How well do first-principles methods describe KPb2C2O6F (P63/mmc)?

Lattice constant a: lab: 5.3 Å (296 K, diffraction) | calculated: HSE06+D3 5.296 Å
Volume: lab: 14.12 Å³/atom (296 K, diffraction) | calculated: DFT-LDA 13.19 Å³/atom; r2SCAN+rVV10 13.8 Å³/atom; HSE06+D3 13.89 Å³/atom; PET-OMAD-S+D3(BJ) (machine-learned potential) 13.54 Å³/atom; r2SCAN+D3(BJ) 13.91 Å³/atom; rVV10 14.38 Å³/atom